Calculated properties

According to PBEsol, a sheet of CuSnO2 (+1.6% in-plane uniaxial strain perpendicular to the shortest lattice vector, other dimensions fixed) has an average nearest-neighbor distance ⟨dNN⟩ of 2.008 Å, a z_max − z_min of the atomic positions of 1.495 Å, a minimum first-shell distance around Cu of 1.926 Å and a d_max from Cu to its first coordination shell of 1.951 Å.
According to LDA, GaAlNP in Pmm2 (uniaxial strain ∥ [100]: +1%, transverse dimensions constant) (remark: doubtful: it includes the strain energy of another functional's geometry) has a strain energy of 6.828 meV per atom.
According to PBE, BaZnBiF in P4/nmm has an atomic volume of 25.8 Å³ per atom.
At the PBE level, 2H-silicon carbide ((0001)-plane biaxial strain: +0.75%) shows a lowest optical-branch frequency at the BZ center (negative for an imaginary mode) of 255.7 cm^-1.
At the HSEsol level, hexagonal PrH3O3 shows a largest atomic spin magnetic moment of 1.904 μ_B.
At the PBEsol level, B2 PdMg shows a theoretical density of 6.979 g/cc, an average nearest-neighbor distance ⟨dNN⟩ of 2.723 Å, a lattice constant a of 3.145 Å and a ⟨d⟩ from the Mg site to its 8 NNs of 2.723 Å. As measured, it has a = 3.16 Å (diffraction).
According to LDA, HfGeO4 in Cmmm (+3% biaxial strain in the (001) plane, other dimensions held) (remark: without LO-TO splitting) has a highest optical phonon frequency at Γ of 744 cm^-1.
At the PBEsol level, L12 MgAg3 in Pm-3m (remark: doubtful) shows a DOS near EF (about ±0.2 eV) of 0.279 states/eV per atom and an average vF of 12.55 10⁵ m/s.